Calculated properties

Rb2Ag2ThS4 (C2/m, No. 12), lattice fixed to that of K2Ag2ThS4 / HSEsol / calculated minimum direct energy gap 2.262 eV
fergusonite LaNbO4 / r2SCAN / calculated minimum direct energy gap 4.399 eV [observed: band gap 4.35 eV (monoclinic fergusonite, powder, UV-vis diffuse reflectance)]
GaAl2NP2 (Cm, No. 8) / HSE06 / calculated minimum direct energy gap 1.212 eV / orientationally averaged effective hole mass (harmonic average) 0.458 mₑ
SbNTe (P21/c), +1% biaxial strain in the (001) plane / DD-RSH-CAM+SOC (remark: doubtful: the cells may differ in a second way, such as a distortion that only some of them made, so their differences needn't come from the stated change) / calculated minimum direct energy gap 1.383 eV
AgCuZnSiSe4 (I-4, No. 82), +1% biaxial strain in (100), no Poisson relaxation / TASK / calculated minimum direct energy gap 1.321 eV
Li2O (Fm-3m), -1.5% biaxial strain in the (110) plane / LDA / calculated minimum direct energy gap 6.074 eV
PbIn4P4Se (R3m, No. 160), lattice fixed to that of CdIn4P4Se / RS-DDH+SOC / calculated minimum direct energy gap 1.174 eV
BaPtS6 (P-1, No. 2) / PBE0-1/3 / calculated minimum direct energy gap 3.693 eV
SnGe2SiO8 (Cmmm, No. 65) / r2SCAN0 / calculated minimum direct energy gap 5.076 eV
Hf2TiSe6 (R-3, No. 148), +3% biaxial strain in (0001), no Poisson relaxation / rVV10 (remark: doubtful: the gap is so narrow that the bands may be crossed or inverted) / calculated minimum direct energy gap 0.412 eV
AuRhS2 (R-3m, No. 166) / HISS / calculated minimum direct energy gap 3.104 eV / orientationally averaged effective hole mass (harmonic average) 0.912 mₑ / G_Hill 41.94 GPa / VRH-averaged elastic modulus E 112.9 GPa / C11 165.6 GPa / C12 65.23 GPa
Sc4In3N7 (R3m, No. 160), uniaxial [0001] strain of -4.5% / PBEsol / calculated minimum direct energy gap 1.530 eV